1. CoAu$_{2}$Sn$_{4}$ in C2/m: MACE-MPA-0 (machine-learned potential) (remark: without LO-TO splitting) highest zone-center phonon 191 cm-1
2. KRuO$_{3}$ in Pm$\bar{3}$m: rev-vdW-DF2 formation energy -1.38 eV/atom
3. ordered Mg$_{0.25}$Cd$_{0.75}$ in Pmmn: DFT-r2SCAN density 7.140 g/cm³, mean distance to the nearest neighbour 3.067 Å, lattice constant a 5.029 Å, lattice constant b 6.277 Å, lattice constant c 5.328 Å, mean distance from the Cd site to its 12 nearest neighbours 3.098 Å
4. MnFeCo$_{3}$Ni$_{3}$ in P4mm: optB88-vdW density of states within about 0.2 eV of the Fermi level 1.248 states/eV per atom, spin polarisation near the Fermi level 2.13 %, largest spin moment on one atom 2.598 μB
5. CaAuBi in P6$_{3}$mc, +3% (0001) biaxial strain: MS-PBEl reflectance at 589 nm 53.20 %, refractive index at 589 nm 4.554, extinction coefficient at 589 nm 2.842, refractive index at 193 nm 1.006, extinction coefficient at 193 nm 2.003
6. YAgSe2 in P-421m: PET-OMat-S+D3(BJ) (machine-learned potential) shear modulus (Hill average) 28.45 GPa, Young's modulus (Hill average) 72.72 GPa, elastic constant C11 89.51 GPa, elastic constant C12 40.53 GPa, elastic constant C13 40.52 GPa, elastic constant C33 71.75 GPa
7. zinc silicon nitride in P$\bar{6}$m2: PBEsol+D3(BJ)+SOC density of states within about 0.2 eV of the Fermi level 0.272 states/eV per atom, mean Fermi velocity 5.259 10⁵ m/s
8. Mg3RuPd2Si3 in P-62m: PET-OMAD-S (machine-learned potential) elastic constant C44 71.54 GPa, Poisson's ratio (Hill average) 0.310, longitudinal speed of sound in a polycrystal 5.873 km/s, transverse speed of sound in a polycrystal 3.079 km/s, elastic Debye temperature 416.7 K
9. MoAg in Pmma: mBEEF volume 16.0 Å³/atom
10. Pd2Sn in P63/mmc: AM05 volume 16.4 Å³/atom
11. BeZn$_{3}$SeTe$_{3}$ in Amm2: MACE-MPA-0+D3(BJ) (machine-learned potential) (remark: without LO-TO splitting) highest zone-center phonon 495 cm-1
12. Hg3Zn3Se5Te in P3m1: Hartree-Fock calculated band gap 6.55 eV
13. Zr4IrZn3 in Pmmm: PET-MAD-S 1.6 (machine-learned potential) (remark: doubtful: it relaxed to a cell whose proportions differ from the given one's by over 8%) volume 18.1 Å³/atom
14. CoNiAlSi$_{2}$ in P2$_{1}$/m: DFT (LDA) density of states within about 0.4 eV of the Fermi level 0.241 states/eV per atom
15. HfSi in Cmmm: DFT-PBEsol formation energy -0.53 eV/atom [lab value: HfSi (Pnma): formation enthalpy -142 kJ/mol, or -0.737 eV/atom (298 K)]
16. V$_{3}$Cr$_{2}$Al in P4/mmm: DFT-PBEsol formation energy -0.12 eV/atom
17. Ca$_{4}$RhAg$_{3}$ in R$\bar{3}$m: PET-MAD-S 1.6 (machine-learned potential) formation energy -0.31 eV/atom
18. Li$_{2}$MnGeSe$_{4}$ in I$\bar{4}$2m, FM configuration: DFT-PBEsol calculated band gap 0.46 eV
19. Bi$_{2}$TeO$_{6}$ in Cmce, -1% (100) biaxial strain: r2SCAN50 calculated band gap 5.80 eV
20. niobium monoarsenide in I4$_{1}$md: DFT-r2SCAN density 7.925 g/cm³, mean distance to the nearest neighbour 2.624 Å, lattice constant a 3.456 Å, lattice constant c 11.77 Å, mean distance from the As site to its 6 nearest neighbours 2.627 Å [lab value: density 7.93 g/cm³ (tetragonal), a = 3.449, c = 11.665 Å]
21. GeGaPSe in P3m1: revPBE0 calculated smallest direct gap 2.223 eV
22. TaW3Ir2 in Cmmm: DFT (LDA) volume 15.3 Å³/atom
23. chalcopyrite CuBS$_{2}$, +1.6% biaxial (100) strain at constant perpendicular cell length: DFT-HSE06 calculated smallest direct gap 2.885 eV, energy relative to the unstrained cell 5.469 meV/atom, mean in-plane stress, positive in tension 4.006 GPa [lab value: CuBS2 (I-42d): optical gap 3.61 eV (at an unstated temperature, by diffuse reflectance, on a powder)]
24. Zr$_{3}$SiO$_{8}$ in I$\bar{4}$2m: DFT-PBEsol electron effective mass 1.39 m_e